Simulation summary

Calculations on dibarium diphosphate [No. 12] with MACE-MPA-0 (machine-learned potential) yield an enthalpy of formation of -2.86 eV atom⁻¹.
With PET-OMat-S (machine-learned potential), we obtain for Nb5Fe intermetallic [No. 123] an enthalpy of formation of 0.01 eV atom⁻¹.
With WC, we obtain for the strontium zinc telluride SrZn2Te3 [No. 164] an enthalpy of formation of -0.59 eV atom⁻¹.
Calculations on Mo4RhPt2Ni intermetallic [No. 38] with MACE-MPA-0 (machine-learned potential) yield an enthalpy of formation of -0.12 eV atom⁻¹.
With PET-OMat-S (machine-learned potential), we obtain for V3SSe5 [Cm] (remark: doubtful: it includes the strain energy of another functional's geometry) an enthalpy of formation of -0.73 eV atom⁻¹.
Calculations on InAl2B2As5 [No. 1] (P1 order with 50% unlike pairs) with DFT-HSE06 yield an enthalpy of formation of -0.17 eV atom⁻¹.
With LAK, we obtain for MgHfCo2 intermetallic [No. 225] an enthalpy of formation of -0.03 eV atom⁻¹.
With DFT-PBEsol, we obtain for MgGeBi2 [No. 123] an enthalpy of formation of 0.06 eV atom⁻¹.
Calculations on the palladium lithium antimonide Pd5Li2Sb [No. 139] with DFT-PBEsol yield an enthalpy of formation of -0.39 eV atom⁻¹.
With GAM, we obtain for Ta3Cu5 intermetallic [No. 123] (remark: doubtful: it includes the strain energy of another functional's geometry) an enthalpy of formation of 0.23 eV atom⁻¹.
With DFT-r2SCAN, we obtain for Pt6Al intermetallic [No. 148] an enthalpy of formation of -0.26 eV atom⁻¹.
Calculations on Cs5AuAsP [R-3m] (R-3m order with 100% unlike pairs) with DFT-r2SCAN yield an enthalpy of formation of -0.50 eV atom⁻¹.
With PET-OMAD-S (machine-learned potential), we obtain for the tungsten tin sulfide WSnS4 [No. 187] (remark: doubtful: it includes the strain energy of another functional's geometry) an enthalpy of formation of -0.43 eV atom⁻¹.
With DFT-r2SCAN, we obtain for Lu2AsTe [No. 187] an enthalpy of formation of -1.50 eV atom⁻¹.
Calculations on MnNiSe2O8 [No. 164] with DFT-r2SCAN (remark: not the ground state) yield an enthalpy of formation of -0.93 eV atom⁻¹.
Calculations on the magnesium cadmium zinc telluride MgCdZn4Te6 [No. 8] with DFT-HSE06 yield an enthalpy of formation of -0.67 eV atom⁻¹.
With DFT-PBEsol, we obtain for CaAgAl4Ge2 [R-3m] an enthalpy of formation of -0.27 eV atom⁻¹.
Calculations on Nb4Se3S5 [Cm] (Cm order with 58% unlike pairs) with r2SCAN+D3(BJ) yield an enthalpy of formation of -1.14 eV atom⁻¹.
As measured, InSe (R3m) has a formation enthalpy of -118 kJ/mol (rhombohedral, 298 K). Calculations on 3R-indium(II) selenide with r2SCAN+SOC (remark: doubtful: it includes the strain energy of another functional's geometry) yield an enthalpy of formation of -0.68 eV atom⁻¹.
With DFT-HSE06, we obtain for GeTiS2Te2 [No. 164] (remark: doubtful: it includes the strain energy of another functional's geometry) an enthalpy of formation of -0.47 eV atom⁻¹.
With MACE-MPA-0 (machine-learned potential), we obtain for NbMo4 intermetallic [No. 12] an enthalpy of formation of -0.06 eV atom⁻¹.
Calculations on Cs4Pb2Cl4IBr3 [No. 38] with DFT-r2SCAN yield an enthalpy of formation of -1.81 eV atom⁻¹.
Experiment gives MnCo2Si (Fm-3m) a formation enthalpy of -169.6 kJ/mol (powder, 298 K, high-temperature direct synthesis calorimetry). Calculations on Heusler MnCo2Si with OFR2 yield an enthalpy of formation of -0.50 eV atom⁻¹.
With DFT-r2SCAN, we obtain for CdGa2GeAs4 [No. 121] an enthalpy of formation of -0.29 eV atom⁻¹.